Calculated properties

## AlNi6Zr2 (P-3m1, No. 164)
r2SCAN meta-GGA results
11 component of the elastic stiffness tensor in Voigt notation: 297 GPa
12 component of the elastic stiffness tensor in Voigt notation: 120 GPa
13 component of the elastic stiffness tensor in Voigt notation: 131 GPa
33 component of the elastic stiffness tensor in Voigt notation: 251 GPa
44 component of the elastic stiffness tensor in Voigt notation: 27.4 GPa
14 component of the elastic stiffness tensor in Voigt notation: 28.8 GPa

## LuBaLiSe3 (Cmcm, No. 63)
r2SCAN+rVV10 results
volume per atom: 25.3 A^3/atom

## NaSnP (P63mc)
HSE06 hybrid DFT results
calculated lowest direct bandgap: 1.80 eV
calculated energy gap including spin-orbit interaction: 1.04 eV
calculated direct gap E_g,dir with spin-orbit coupling included: 1.79 eV
measured: optical gap 0.95 eV (from a Tauc plot for an indirect gap, at an unstated temperature, by diffuse reflectance)

## Hg3K2Ge2S8 (C2, No. 5)
r2SCAN+rVV10 results
Ge quadrupolar coupling constant C_Q (absolute value): 17.2 MHz
highest pure quadrupole resonance frequency of germanium: 2.68 MHz